Simulation summary

formula, space group, functional, local spin moment on U [Bohr magnetons], experimental value
UO, Fm-3m, PBE0, 1.78, -
UAs2, P4/nmm, DFT (LDA), 1.18, ordered moment = 1.61 μB (for U)
USi2, I41/amd, PBE0, 2.34, -